AM05 predicts that InN in F-43m (biaxially strained by +0.8% in the (001) plane) has a cell volume per atom of 16 Å³ per atom. Measurements on unstrained InN (P63mc) find a volume of 15.39 Å³/atom (diffraction).
PET-OMAD-S (machine-learned potential) predicts that MgPb4Te3SSe in Cm has a cell volume per atom of 29 Å³ per atom.
r²SCAN gives Al3AsSb2 in I-4m2 (+3% axial strain in the [001] direction) a cell volume per atom of 28 Å³ per atom.
r²SCAN predicts that TiTaMo4 in Cmmm has a cell volume per atom of 16 Å³ per atom.
GGA-PBEsol gives Sc4B2SbTe in P-6m2 a cell volume per atom of 19 Å³ per atom.
MACE-MPA-0+D3(BJ) (machine-learned potential) gives Te2Se in R3m (-2% biaxial strain in the (0001) plane) a cell volume per atom of 29 Å³ per atom.
OFR2 gives SrLaPd6Au4 in Immm a cell volume per atom of 19 Å³ per atom.
PET-OMAD-S (machine-learned potential) gives Hf2SiGe in Amm2 a cell volume per atom of 17 Å³ per atom.
r²SCAN+SOC gives YPd2Al in P63/mmc a cell volume per atom of 19 Å³ per atom.
N12 predicts that Pd3Se2 in R32 has a cell volume per atom of 19 Å³ per atom.
optPBE-vdW predicts that BaRhSbO6 in P312 has a cell volume per atom of 16 Å³ per atom.
HSE predicts that beta-MoGe2 in I4/mmm (-1.2% uniaxial strain along [100]) has a cell volume per atom of 15 Å³ per atom. In experiments on unstrained MoGe2 (Pnma), the volume is 15.65 Å³/atom (diffraction).